DFT-r2SCAN gives MgRb6Si8 [Pa-3, No. 205] a V/N of 37.2 Å³ per atom. r2SCANh predicts that WIrGaO6 [P42nm, No. 102] has a V/N of 10.5 Å³ per atom. r2SCAN+U gives CoLiBr2F [C2/m, No. 12] a V/N of 19.6 Å³ per atom. DFT-r2SCAN predicts that HgPt [P63/mmc, No. 194] has a V/N of 20.8 Å³ per atom. In the lab, HgPt (P4/mmm) shows a volume of 16.88 Å³/atom (diffraction). r2SCAN+rVV10 predicts that Mg2WSe4 [Pmc21] has a V/N of 21.8 Å³ per atom. r2SCAN+rVV10 predicts that BiSnGeO5 [P21] has a V/N of 14.6 Å³ per atom. DFT-r2SCAN gives AlAu [I41/amd, No. 141] a V/N of 17.4 Å³ per atom. DFT-r2SCAN predicts that Ga3Ti13B20 [P-6m2, No. 187] has a V/N of 9.9 Å³ per atom. DFT-r2SCAN gives Co4Mn2SiAs [P4/mmm, No. 123] a V/N of 11.3 Å³ per atom. r2SCAN+rVV10 gives AgLaSb2O5 [P-1, No. 2] a V/N of 15.8 Å³ per atom. r2SCAN+rVV10 predicts that ZnAg2SiS4 [I-4, No. 82] has a V/N of 20.5 Å³ per atom. DFT-r2SCAN predicts that GdHfB4 [P6/mmm] has a V/N of 11.1 Å³ per atom. r2SCAN+U+rVV10 gives NiSbO5P [C2/c, No. 15] a V/N of 11.7 Å³ per atom. DFT-r2SCAN gives Ir4B [P21/m, No. 11] a V/N of 13.1 Å³ per atom. DFT-r2SCAN predicts that tungsten mononitride (WN) [P63/mmc, No. 194] has a V/N of 10.2 Å³ per atom. Measurements on WN (P-6m2) find a volume of 10.23 Å³/atom (diffraction). DFT-r2SCAN gives TaSnO3 [C2, No. 5] a V/N of 16.7 Å³ per atom. Experiment gives TaSnO3 (Pm-3m) a volume of 11.68 Å³/atom (diffraction). r2SCAN+rVV10 predicts that LuAg3Br6 [P2/m] has a V/N of 27.6 Å³ per atom. DFT-r2SCAN gives PdCoCrSrP3 [Pc, No. 7] a V/N of 16.9 Å³ per atom. DFT-r2SCAN predicts that Cu2SiO3 [C2, No. 5] has a V/N of 12.4 Å³ per atom. r2SCAN+rVV10 predicts that Ge2Nb2O9 [C2/c, No. 15] (NSP calculation) has a V/N of 10.5 Å³ per atom. DFT-r2SCAN gives Ni3Rh5 [P-6m2] a V/N of 12.9 Å³ per atom. DFT-r2SCAN gives Pd2CuHg [P4/mmm] a V/N of 15.3 Å³ per atom. r2SCAN+rVV10 gives GaBi3Se6 [Pnma, No. 62] a V/N of 28.3 Å³ per atom. r2SCAN+rVV10 predicts that WTiZrO7 [P21/c, No. 14] has a V/N of 11.5 Å³ per atom. DFT-r2SCAN gives ZnAgBaO3 [Cm, No. 8] a V/N of 16.8 Å³ per atom. DFT-r2SCAN predicts that Pd2TaGe3 [Pbam, No. 55] has a V/N of 16.7 Å³ per atom. r2SCAN+rVV10 gives GeBPO5 [C2/c, No. 15] a V/N of 12.9 Å³ per atom. DFT-r2SCAN gives WHf3N6 [Ibca, No. 73] a V/N of 12.2 Å³ per atom. DFT-r2SCAN gives ReIr7 [P4/mmm] a V/N of 14.2 Å³ per atom. DFT-r2SCAN gives FeTlO2 [P-62c, No. 190] a V/N of 20.2 Å³ per atom. DFT-r2SCAN predicts that Cs2C2 [P-62m] has a V/N of 31.9 Å³ per atom. r2SCAN+rVV10 gives NbYF6 [P-1, No. 2] a V/N of 13.4 Å³ per atom.